DFT results

crystal & symmetry & system & functional & remark & result & measured \\
\hline
HfZr2TiTe8 & P2/m & - & DFT (PBE) & doubtful: the average over energy may be far from the value at the Fermi level itself, and can even change the other way & density of electronic states g(E) within roughly 0.4 eV on either side of the Fermi level 0.362 states/eV per atom & - \\
ZrNCl & - & Br substituting for Cl in a sheet, 1 in 8 & DFT (PBEsol) & - & ΔE$_{sub}$ 0.3 eV & - \\
3R-WS2 & R3m & sheet, 2 layers & optB88-vdW & - & calculated band gap E$_{g}$ 1.4 eV & WS2 (R3m): optical gap = 2.02 eV (film, 1 layer, photoluminescence band centre) \\
W2Mo2S3Se5 & P3m1 & neutral Mo-on-W antisite (site 1 of 2), 36-atom cell, from the pure elements & r²SCAN+SOC & doubtful: it includes the strain energy of another functional's geometry & formation enthalpy -0.4 eV & - \\
ordered Hg$_{0.6}$Zn$_{0.4}$Te & Imm2, No. 44 & - & MACE-MPA-0 (machine-learned potential) & - & bulk modulus K 37 GPa & - \\
β-FeB & - & - & DFT (PBE) & doubtful: it includes the strain energy of another functional's geometry & formation energy from the elements -0.3 eV/atom & formation enthalpy = -71.1 kJ/mol (298 K) \\
PtCoO2 & R-3m & (11-20) surface, 7.0 Å film & PW91 & - & density of electronic states g(E) within roughly 0.2 eV on either side of the Fermi level 0.578 states/eV per atom & - \\
In$_{2}$Hf$_{2}$O$_{7}$ & C2/m, No. 12 & - & DFT (PBEsol) & - & mean interatomic distance between hafnium and its 5 nearest neighbouring atoms 2.026 angstrom & - \\
In$_{2}$AlAs$_{2}$Sb(11$\bar{2}$0) slab & P3m1, No. 156 & film thickness 6.5 Å & HSE06 hybrid DFT & - & ionization potential 5.3 eV & - \\
α-MoSi2 & I4/mmm & (001) surface, 15.7 Å film & WC & doubtful: it includes the strain energy of another functional's geometry & surface energy γ 2.5 J m⁻² & - \\
AgSi$_{4}$(100) slab & Fmmm, No. 69 & film thickness 9.8 Å & vdW-DF-cx & - & electron work function 4.5 eV & - \\
Cs$_{4}$CdAsP & R3m, No. 160 & $\mathrm{Li_{Cd}}$ center, substitution level 1/4 & DFT (PBEsol) & - & a-axis lattice constant 6.140 angstrom; c-axis lattice parameter 28.46 angstrom; average of the 2 shortest interatomic distances from the doping site 2.397 angstrom; ΔV$_{atom}$/V$_{atom}$ -0.914 % & - \\
4H-ZnS(11$\bar{2}$0) slab & - & film thickness 9.5 Å & DFT (PBEsol) & - & surface energy γ 0.5 J m⁻² & - \\
Li$_{2}$AuP & P6$_{3}$/mmc, No. 194 & - & DFT (PBE) & - & calculated band gap E$_{g}$ 0.0 eV & - \\
L10 NiFe & P4/mmm, No. 123 & - & CHGNet 0.3.0 (machine-learned potential) & - & mean atomic volume 11 A^3/atom & volume = 11.49 Å³/atom (diffraction) \\
SrPbHfTiO$_{6}$ & Pmmm, No. 47 & - & SevenNet-0+D3(BJ) (machine-learned potential) & - & highest phonon frequency at q = 0 for the cell used in the calculation 807.3 cm⁻¹ & - \\